DFT results

GGA-PBEsol gives stannite CZTSe ((001) biaxial strain, ε = +0.8%) a lattice constant a of 5.710 angstrom, a lattice constant c of 11.21 angstrom, a density ρ of 5.696 g/cc, an avg. NN distance r<sub>NN</sub> of 2.426 angstrom, a minimum first-shell distance around Zn of 2.465 angstrom and a maximum first-shell Zn–neighbour separation r<sub>max</sub> of 2.465 angstrom. As measured, unstrained Cu2ZnSnSe4 (stannite, I-42m) has a = 5.681, c = 11.34 Å (300 K) and a density of 5.67 g/cm³ (298 K). GGA-PBEsol gives trigonal CoIrRu (P3m1) (12 GPa) a lattice constant a of 2.612 angstrom, a lattice constant c of 6.244 angstrom, a density ρ of 15.85 g/cc, an avg. NN distance r<sub>NN</sub> of 2.519 angstrom, a minimum first-shell distance around Co of 2.500 angstrom and a maximum first-shell Co–neighbour separation r<sub>max</sub> of 2.612 angstrom. GGA-PBEsol gives trigonal AlGa<sub>2</sub>In<sub>3</sub>N<sub>6</sub> (P3m1) a lattice constant a of 3.338 angstrom, a lattice constant c of 16.45 angstrom, a density ρ of 6.222 g/cc, an avg. NN distance r<sub>NN</sub> of 1.991 angstrom, a minimum first-shell distance around N of 1.868 angstrom and a maximum first-shell N–neighbour separation r<sub>max</sub> of 2.180 angstrom. GGA-PBE predicts that hexagonal Fe<sub>6</sub>ScGe<sub>6</sub> (P6/mmm) has a lattice constant a of 5.044 angstrom and a lattice constant c of 8.084 angstrom. Experimentally, it has a = 5.051, c = 8.04 Å (300 K, powder neutron diffraction). GGA-PBEsol predicts that FeSi-type osmium monosilicide (P2<sub>1</sub>3) has a lattice constant a of 4.743 angstrom, a density ρ of 13.59 g/cc and an avg. NN distance r<sub>NN</sub> of 2.381 angstrom. When OsSi (P213) is measured, a = 4.729 Å and the density is 13.704 g/cm³ (X-ray). GGA-PBEsol predicts that pyrite-type palladium diantimonide has a lattice constant a of 6.464 angstrom, a density ρ of 8.608 g/cc and an avg. NN distance r<sub>NN</sub> of 2.675 angstrom. Experiment gives it a = 6.46 Å (cP12, X-ray diffraction) and a density of 8.625 g/cm³ (pyrite, 298 K). GGA-PBEsol predicts that orthorhombic zirconium germanate (Cmmm) (1.5 GPa) has a lattice constant a of 6.521 angstrom, a cell length b of 6.660 angstrom, a lattice constant c of 3.055 angstrom, a density ρ of 5.702 g/cc, an avg. NN distance r<sub>NN</sub> of 1.937 angstrom and a minimum first-shell distance around Zr of 2.056 angstrom. rev-vdW-DF2 predicts that trigonal Sn<sub>2</sub>TiS<sub>2</sub>Se<sub>4</sub> (P3m1) has a lattice constant a of 3.701 angstrom, a lattice constant c of 18.01 angstrom, a density ρ of 5.171 g/cc and an avg. NN distance r<sub>NN</sub> of 2.632 angstrom. GGA-PBEsol predicts that orthorhombic Cu<sub>2</sub>Ni<sub>3</sub>Co<sub>3</sub> (Pmm2) ((100) biaxial strain, ε = -1%) has a lattice constant a of 2.455 angstrom, a cell length b of 4.837 angstrom, a lattice constant c of 7.064 angstrom, a density ρ of 9.500 g/cc, an avg. NN distance r<sub>NN</sub> of 2.415 angstrom and a minimum first-shell distance around Cu of 2.417 angstrom. r²SCAN gives ZrSi3O8 (Fmm2) a lattice constant a of 5.447 angstrom, a cell length b of 12.93 angstrom, a lattice constant c of 13.95 angstrom, a density ρ of 2.052 g/cc and an avg. NN distance r<sub>NN</sub> of 1.638 angstrom. GGA-PBE gives monoclinic Hg<sub>3</sub>Pd<sub>7</sub>Ba<sub>2</sub>O<sub>14</sub> (C2/m) a lattice constant a of 10.77 angstrom, a cell length b of 6.438 angstrom, a lattice constant c of 10.97 angstrom, a density ρ of 8.054 g/cc, an avg. NN distance r<sub>NN</sub> of 2.092 angstrom and a cell angle beta (conventional cell) of 90.65 deg. PBE+U predicts that orthorhombic CoMnNa<sub>2</sub>O<sub>3</sub> (P2<sub>1</sub>2<sub>1</sub>2<sub>1</sub>) has a lattice constant a of 6.333 angstrom, a cell length b of 6.357 angstrom and a lattice constant c of 9.523 angstrom.